Calculated properties

Crystal & Space group & System & Theory & Remark & Mean atomic volume [Å3/atom] & experimental value \\
\hline
Sn3Ge2 & Imm2 & - & DFT-HSE06 & - & 30.1 & - \\
LuWO4 & P2/c & - & DFT-PBEsol & - & 11.7 & - \\
PSF3 & Pmn21 & at 1 GPa & r²SCAN+D4 & - & 16.8 & - \\
MgAc2O4 & I4/mmm & - & DFT-r2SCAN & - & 14.7 & - \\
LuAl2Si2 & P-3m1 & (0001) plane strained biaxially by -0.8% & DFT-r2SCAN & - & 19.0 & - \\
Pb6SiO8 & F-43m & - & MACE-MPA-0+D3(BJ) (machine-learned potential) & - & 20.1 & - \\
LaAu2ZnGa2 & P-3m1 & - & DFT-PBEsol & - & 19.5 & - \\
TaTiSiC3 & P3m1 & - & DFT-r2SCAN & - & 12.6 & - \\
PtNiGe2Si2 & R-3m & - & DFT-r2SCAN & - & 15.7 & - \\
YZrP & Fmmm & - & DFT-PBEsol & - & 20.1 & - \\
ordered Ba0.5Sr0.5LaAg4 & Immm & - & DFT-HSE06 & - & 27.5 & - \\
GaAl2As3 & C222 & - & DFT-r2SCAN & - & 22.8 & - \\
NaAg2ScCl6 & R-3 & - & PET-OMat-S+D3(BJ) (machine-learned potential) & - & 23.5 & - \\
cubic BaSnO3 & Pm-3m & - & DFT-PBEsol & - & 14.0 & volume 13.87 Å³/atom (diffraction) \\
Ta2NbIr & P4/mmm & - & r²SCAN+SOC & - & 16.8 & - \\
TiNbRu3Al & Amm2 & - & BEEF-vdW & - & 14.8 & - \\
La3YS6 & P3m1 & - & r²SCAN+SOC & - & 26.1 & - \\
GaAl3SbAs3 & P3m1 & - & DFT-PBEsol & - & 24.3 & - \\
WMo2Cr & P4/mmm & - & DFT-r2SCAN & - & 14.8 & - \\
ordered CdS0.75Se0.25 & I4/mmm & +1% strain applied along the [100] axis & HISS & - & 20.8 & - \\
MgCa2S3 & Immm & - & DFT-r2SCAN & - & 21.3 & - \\
CoB2O4 & C2/c & - & DFT-r2SCAN & not the ground state & 7.7 & - \\
AuIn2 & Fm-3m & (110) plane strained biaxially by +0.5% & DFT-r2SCAN & - & 23.8 & unstrained AuIn2 (Fm-3m): volume 22.91 Å³/atom (diffraction) \\
Hf4CuGeC2 & P-6m2 & - & PET-OMAD-S (machine-learned potential) & - & 15.3 & - \\
CoIr3Sb4Se4 & R3 & - & MS-PBEl & - & 19.4 & - \\
Fe2P-type Pd2Ge & - & (0001) plane strained biaxially by -1% & PET-OMat-S (machine-learned potential) & - & 15.4 & - \\
BaCu3In & I4mm & - & DFT (LDA) & - & 19.8 & - \\
ordered Ga0.75Al0.25P0.25As0.75 & Amm2 & - & HISS & - & 21.9 & - \\
ordered Sn0.5Ge0.5O & P2_1 & - & DFT-HSE06 & - & 16.4 & - \\
YCu4Zn2 & I4/mmm & - & r²SCAN+rVV10 & - & 14.2 & - \\
Ba3Lu2O7 & I4/mmm & - & r²SCAN+D3(BJ)-ATM & - & 16.6 & - \\
TiSi4C5 & Imm2 & - & DFT-HSE06 & - & 10.8 & - \\